BEEF-vdW predicts that trigonal RhMgCsCl6 in P312 (remark: doubtful) has a directionally averaged hole effective mass (harmonic mean) of 5.765 m0.
DFT-PBEsol predicts that tetragonal SnNiAg2 in P4/mmm has a density of states within about 0.2 eV of the Fermi energy of 0.490 states/eV per atom, a mean carrier speed at the Fermi energy of 6.707 10⁵ m/s, a G_VRH of 31.82 GPa, a Young's modulus E in the Hill approximation of 88.01 GPa, a single-crystal elastic constant C11 of 154.9 GPa and a single-crystal elastic constant C12 of 136.3 GPa.
r2SCAN+SOC gives rhombohedral ReB3 in R-3m a density of states within about 0.2 eV of the Fermi energy of 0.315 states/eV per atom.
DFT-r2SCAN predicts that orthorhombic Pd8CuCo in Cmmm (at 9 GPa) (remark: without LO-TO splitting) has a highest optical phonon frequency at Γ of 260 cm-1.
PET-OMAD-S (machine-learned potential) predicts that cubic Y2BaO4 in Fd-3m (biaxial ε∥ = +0.75%, (110) plane) has a strain energy of 0.383 meV atom⁻¹ and an average of the two in-plane principal stresses (tension taken as positive) of 0.905 GPa.
HSE12 predicts that Pt2AuZn in Pmm2 has a computed bandgap of 0.0 eV.
SOGGA predicts that monoclinic Ba2CN2BrI in Cm has an E_f of -1.4 eV/atom.
As measured, GeSb2Te4 (alloy, R-3m) has a highest zone-centre phonon of 172.5 cm⁻¹ (film, Raman scattering at 633 nm). DFT (LDA) predicts that rhombohedral GeSb2Te4 in R3m (remark: without LO-TO splitting) has a highest optical phonon frequency at Γ of 185 cm-1.
DFT-r2SCAN predicts that tetragonal NiRh2LaB in P4/mmm has a density of states within about 0.4 eV of the Fermi energy of 0.223 states/eV per atom and a highest Gamma-point phonon wavenumber of the calculated cell of 591.6 cm-1.
SCAN+rVV10 gives tetragonal InMg5Si in P4/mmm (remark: doubtful: the k-mesh, or the interpolation on it, may be too coarse) a density of states within about 0.2 eV of the Fermi energy of 0.309 states/eV per atom.
OFR2 predicts that trigonal C4VMo7 in P3m1 has a computed bandgap of 0.0 eV.
DFT-PBEsol gives cubic CsO4I in F-43m (remark: doubtful) a directionally averaged hole effective mass (harmonic mean) of 2.883 m0.
PBEsol+SOC gives tetragonal RhCo4 in I4/m (biaxial ε∥ = +1%, (001) plane) a density of states within about 0.2 eV of the Fermi energy of 1.276 states/eV per atom, a highest spin magnetic moment among all atomic sites of 1.748 μB and a maximum on-site orbital magnetic moment (absolute value) of 0.080 μB.
DFT-r2SCAN gives trigonal Ga3InNSb3 in P3m1 a mean atomic volume of 26 Å³/atom.
r2SCAN+rVV10 predicts that rhombohedral AlSc2Y2N5 in R-3m has a CBM effective mass of 0.28 m0.
N12 predicts that rhombohedral InLuS2 in R3m (same cell size and shape as LuInSe2) has a computed lowest direct band-gap energy E_dir of 2.233 eV.
DFT-PBEsol predicts that Li7TaO6 in R3 (-2.4% biaxial strain in the (0001) plane) has a computed bandgap of 4.5 eV.
DFT-PBEsol predicts that HfPtAg2 in I4/mmm has a density of states within about 0.2 eV of the Fermi energy of 0.462 states/eV per atom, a mean carrier speed at the Fermi energy of 4.102 10⁵ m/s, a G_VRH of 53.31 GPa, a Young's modulus E in the Hill approximation of 144.7 GPa, a single-crystal elastic constant C11 of 225.5 GPa and a single-crystal elastic constant C12 of 180.6 GPa.
WC predicts that trigonal Al2CuTi3 in P3m1 has a density of states within about 0.2 eV of the Fermi energy of 0.978 states/eV per atom.
PET-MAD-S 1.6 (machine-learned potential) predicts that monoclinic SnAuAg4 in C2 (under uniaxial strain of -3.6% in the [001] direction, other dimensions fixed) (remark: without LO-TO splitting) has a highest optical phonon frequency at Γ of 176 cm-1.
SevenNet-0 (machine-learned potential) predicts that hexagonal Ag3Ru in P-6m2 has a single-crystal elastic constant C44 of 6.91 GPa, a Hill-averaged Poisson ratio of 0.426, a polycrystalline P-wave velocity of 3.461 km s⁻¹, a transverse sound velocity vt of the polycrystalline aggregate of 1.246 km s⁻¹ and a Debye characteristic temperature from elastic data of 164.2 K.
MEAM (force field) gives L12 MnNi3 in Pm-3m (-0.8% biaxial strain in the (001) plane) a strain energy of 0.970 meV atom⁻¹ and an average of the two in-plane principal stresses (tension taken as positive) of -1.744 GPa.
DFT-HSE06 predicts that orthorhombic SnSr2O4 in Cmce (-3% biaxial (100) strain at constant perpendicular cell length) has an average nearest-neighbor distance ⟨dNN⟩ of 2.100 Å, a shortest bond length from O to its first coordination sphere of 2.014 Å and a longest center-to-vertex distance in the O coordination polyhedron of 2.018 Å.
MACE-MPA-0 (machine-learned potential) gives BaPtIn5 in P4/mmm a lowest optical-branch frequency at the BZ center (negative for an imaginary mode) of 39.63 cm-1.